With DFT-r2SCAN, we obtain for a two-dimensional structure of NiCl<sub>2</sub> a largest spin moment on one atom of 1.596 μB. Calculations on MnSe<sub>2</sub> in Pa-3 with HSE03 (remark: not the ground state) yield a largest spin moment on one atom of 1.151 μB. In the lab, MnSe2 (cubic, Pa-3) shows an ordered moment of 5 μB (for Mn, 4.2 K). With DFT (LDA), we obtain for Cr<sub>2</sub>S<sub>3</sub> in R-3 (+2.4% strain applied along the [0001] axis) a largest spin moment on one atom of 2.041 μB, an energy relative to the unstrained cell of 2.455 meV/atom and a uniaxial stress, positive in tension of 2.231 GPa. Measurements on unstrained Cr2S3 (β, R-3) find an ordered moment of 1.72 μB (for Cr, 4.2 K, Cr I site). Calculations on GdPt<sub>3</sub>B in P6/mmm with PBE+U yield a largest spin moment on one atom of 6.960 μB. With DFT-PBEsol, we obtain for VWO<sub>5</sub> in Pmn2<sub>1</sub> (external pressure of 6 GPa) (remark: doubtful) a largest spin moment on one atom of 0.636 μB. Calculations on Li<sub>8</sub>VO<sub>6</sub> in R-3 (+0.75% (0001) biaxial strain) with DFT-PBEsol yield a largest spin moment on one atom of 0.803 μB, an energy relative to the unstrained cell of 0.641 meV/atom and a mean in-plane stress, positive in tension of 1.670 GPa. With DFT-PBE, we obtain for V<sub>5</sub>GeSi<sub>2</sub> in I4/mcm a largest spin moment on one atom of 0.000 μB. With DFT-r2SCAN, we obtain for Cu<sub>2</sub>CoSn in Fm-3m a largest spin moment on one atom of 1.505 μB. Calculations on a two-dimensional structure of CuCl<sub>2</sub> (uniaxially strained in-plane by +3%, normal to a shortest lattice vector, remaining dimensions unchanged) with WC yield a largest spin moment on one atom of 0.057 μB. Calculations on Ba<sub>2</sub>FeTaO<sub>6</sub> in Fm-3m with DFT-r2SCAN yield a largest spin moment on one atom of 4.130 μB. Calculations on Co<sub>5</sub>CrO<sub>8</sub> in R-3m with PBE+U yield a largest spin moment on one atom of 2.900 μB. With PBE+U, we obtain for MnFe2O3 in Cmmm a largest spin moment on one atom of 4.610 μB. Calculations on Sr<sub>2</sub>HfMnO<sub>6</sub> in P4/mmm with PW91 (remark: not the ground state) yield a largest spin moment on one atom of 2.647 μB. Calculations on MnF2 in P42/mnm (on the lattice of NiF2) with DFT-PBE (remark: doubtful: it relaxed to a cell whose proportions differ from the given one's by over 8%) yield a largest spin moment on one atom of 4.364 μB. As measured, unstrained MnF2 (rutile, P42/mnm) has an ordered moment of 5 μB (for Mn). With DFT-HSE06, we obtain for FeSbO<sub>4</sub> in Cmmm (+2.4% strain applied along the [010] axis) a largest spin moment on one atom of 4.064 μB. With DFT-PBE, we obtain for NiTe in P6<sub>3</sub>/mmc (at the lattice parameters of CrTe) a largest spin moment on one atom of 0.000 μB. With HSEsol, we obtain for VSe2 in P-3m1 (+2.25% biaxial strain in the (0001) plane) a largest spin moment on one atom of 1.415 μB. Calculations on NaNiVO<sub>4</sub> in Cmcm with PBE+U yield a largest spin moment on one atom of 1.800 μB. Calculations on a two-dimensional structure of VTe<sub>2</sub> with DFT (LDA) yield a largest spin moment on one atom of 0.504 μB. Calculations on MnNi<sub>2</sub>GaSn in Pnma with DFT-PBE yield a largest spin moment on one atom of 3.180 μB. Calculations on perovskite KNiF<sub>3</sub> with PBE+U yield a largest spin moment on one atom of 1.819 μB. Experiment gives it an ordered moment of 2.2 μB (cubic, for Ni, 4.2 K). With PBE+U, we obtain for V<sub>2</sub>Cr<sub>2</sub>O<sub>3</sub>F<sub>9</sub> in C2 a largest spin moment on one atom of 2.900 μB. With DFT-r2SCAN, we obtain for MnWO4 in P2/c (spins ferromagnetic) a largest spin moment on one atom of 4.422 μB. Measurements on MnWO4 (P2/c) find an ordered moment of 4.6 μB (for Mn, at a low temperature, by neutron powder diffraction, on a polycrystal). Calculations on In2RuFeO6 in R3 (on the lattice of Bi2RuFeO6) with DFT-PBEsol (remark: doubtful) yield a largest spin moment on one atom of 3.638 μB. Calculations on EuCo<sub>10</sub>Si<sub>2</sub> in P4/nmm with PBE+U yield a largest spin moment on one atom of 6.680 μB. Calculations on HgCrO<sub>2</sub> in Pnma with DFT-r2SCAN yield a largest spin moment on one atom of 2.880 μB. Calculations on CrFe3O6 in R3 with BLYP yield a largest spin moment on one atom of 3.753 μB. With DFT-PBEsol, we obtain for CuCrHfSe<sub>4</sub> in P2/m (-1% strain applied along the [001] axis) a largest spin moment on one atom of 2.815 μB, an energy relative to the unstrained cell of 0.531 meV/atom and a uniaxial stress, positive in tension of -0.838 GPa. With PBE+U, we obtain for Gd<sub>2</sub>Ag<sub>5</sub>Al<sub>5</sub> in Pmmm a largest spin moment on one atom of 6.930 μB. With DFT-PBEsol, we obtain for a two-dimensional structure of CrSnTe<sub>3</sub> a largest spin moment on one atom of 2.996 μB. With DFT-PBEsol, we obtain for VTaNbO<sub>6</sub> in C2/m (remark: doubtful) a largest spin moment on one atom of 1.438 μB. Calculations on Sr<sub>5</sub>Fe<sub>2</sub>BiO<sub>10</sub> in I4/mmm with DFT-r2SCAN yield a largest spin moment on one atom of 3.760 μB.